{"compound": "SiO2", "space_group": "P6222", "system": "-1% biaxial strain in the (10-10) plane", "method": "non-SCC DFTB (tight binding)", "cell volume per atom [Å^3/atom]": 12.9, "measured": "unstrained SiO2 (P6222): volume 13.23 Å³/atom (diffraction)"}
{"compound": "CuInS2", "system": "sheet", "method": "HSEsol", "ionization potential (IP) [eV]": 6.64}
{"compound": "PdNiCuAg", "space_group": "Cm", "method": "DFT (PBE)", "⟨dNN⟩ (Cu site, 12-fold coordination) [Å]": 2.719}
{"compound": "orthorhombic K4NaAgCl6", "space_group": "Cmmm, no. 65", "system": "sheared by +3.38% between the [010] and [001] axes", "method": "HSE06@PBE", "calculated band gap [eV]": 4.28}
{"compound": "ZrSn3S8", "system": "two-dimensional structure, in-plane strain: +1.2%, biaxial", "method": "DFT (PBE)", "direction-averaged hole mass mh (harmonic mean) [m0]": 0.392, "E_strain [meV/atom]": 2.870, "avg. in-plane σ2D (tension > 0) [N/m]": 0.933}
{"compound": "monoclinic Al3NPSb", "space_group": "Cm, no. 8", "system": "uniaxial strain ε = +1.5% along [100]", "method": "MS2", "density of states within about 0.2 eV of the Fermi energy [states/eV per atom]": 0.149}
{"compound": "trigonal Li2BiGaO4", "space_group": "P-3m1, no. 164", "method": "MACE-MPA-0 (machine-learned potential)", "formation energy [eV/atom]": -1.54}
{"compound": "MgHgW2O8", "space_group": "P2", "method": "optB88-vdW", "remark": "doubtful", "direction-averaged hole mass mh (harmonic mean) [m0]": 1.795}
{"compound": "monoclinic In3GaN3As", "space_group": "Pm, no. 6", "method": "DFT-LDA", "density of states within about 0.2 eV of the Fermi energy [states/eV per atom]": 0.117}
{"compound": "monoclinic ordered Ge2.5Si0.5N4", "space_group": "Pm, no. 6", "system": "uniaxial [001] strain of +2%, laterally clamped", "method": "DFT (PBE)", "me* [m0]": 0.26}
{"compound": "trigonal ordered TiSSe0.5Te0.5", "space_group": "P3m1, no. 156", "method": "vdW-DF-cx", "density of states within about 0.2 eV of the Fermi energy [states/eV per atom]": 0.369}
{"compound": "β-lithium gallium oxide", "system": "-1% biaxial strain parallel to (010)", "method": "DFT (PBE)", "me* [m0]": 0.40}
{"compound": "trigonal ordered Mg0.25Zn0.75O", "space_group": "P3m1, no. 156", "system": "uniaxial strain ε = -1% along [0001]", "method": "DFT (PBE)", "remark": "without LO-TO splitting", "top zone-centre optical mode [cm⁻¹]": 571}
{"compound": "Mg2TlIn", "space_group": "F-43m", "method": "DFT (PBE)", "density of states within about 0.2 eV of the Fermi energy [states/eV per atom]": 0.404}
{"compound": "Ni3Ag2CuSn2", "space_group": "Pm", "system": "+1.5% biaxial strain in the (010) plane", "method": "RPBE", "density of states within about 0.2 eV of the Fermi energy [states/eV per atom]": 0.495}
{"compound": "monoclinic PdNi3Sn4", "space_group": "Pm, no. 6", "method": "DFT (PBEsol)", "average first-shell bond length around the Sn site [Å]": 2.703}
{"compound": "cubic lead metastannate", "space_group": "Pm-3m, no. 221", "system": "constrained to the PbTiO3 lattice", "method": "DFT (PBE)", "calculated band gap [eV]": 2.24, "measured": "unstrained PbSnO3 (Fd-3m): band gap 2.8 eV (powder, UV-vis diffuse reflectance)"}
{"compound": "rhombohedral Ba2NiB6O12", "space_group": "R-3, no. 148", "method": "PET-OMat-S (machine-learned potential)", "C44 [GPa]": 19.35, "Poisson's ratio νH in the Hill approximation": 0.262, "speed of sound (longitudinal, polycrystalline) [km s⁻¹]": 5.246, "polycrystalline transverse sound velocity [km s⁻¹]": 2.979, "Debye temperature ΘD from the average sound velocity [K]": 432.8}
{"compound": "monoclinic ordered W0.25Mo0.75N", "space_group": "C2/m, no. 12", "system": "+1.2% biaxial strain parallel to (100)", "method": "r2SCAN meta-GGA", "maximum first-shell bond length around molybdenum [Å]": 2.240, "perpendicular strain ε⊥ along the (100) normal [%]": -0.696}
{"compound": "orthorhombic InB3N2As2", "space_group": "Imm2, no. 44", "method": "PBE+D3(BJ)", "remark": "doubtful", "me* [m0]": 0.67}
{"compound": "trigonal titania", "space_group": "P3_121, no. 152", "method": "B3LYP", "calculated band gap [eV]": 5.24, "measured": "TiO2 (TiO2(B)): band gap 3.0 eV (n-type)"}
{"compound": "rhombohedral Sc2Se2Te", "space_group": "R3m, no. 160", "method": "MS2", "remark": "doubtful: it includes the strain energy of another functional's geometry", "formation energy [eV/atom]": -1.57}
{"compound": "cubic dicopper oxide", "space_group": "Pn-3m, no. 224", "method": "DFT (PBEsol)", "remark": "doubtful", "incompressibility [GPa]": 149, "measured": "bulk modulus 110 GPa (cuprite, low-temperature limit)"}
{"compound": "trigonal Ag8Cu7Al", "space_group": "P3m1, no. 156", "system": "uniaxial strain ε = -0.75% along [11-20]", "method": "DFT (PBE)", "remark": "doubtful", "density of states within about 0.4 eV of the Fermi energy [states/eV per atom]": 0.291}